Task: estimate the revTPSS result for clausthalite (lead selenide) (-2% (001) biaxial strain).
Answer: volume 28 Å³ per atom
When unstrained PbSe (Fm-3m) is measured, the volume is 28.45 Å³/atom (120 K, diffraction).

Task: estimate the MACE-MPA-0 (machine-learned potential) result for AlAsGa3Sb3 (space group P3m1, No. 156) (remark: without LO-TO splitting).
Answer: highest zone-center phonon frequency 294 cm⁻¹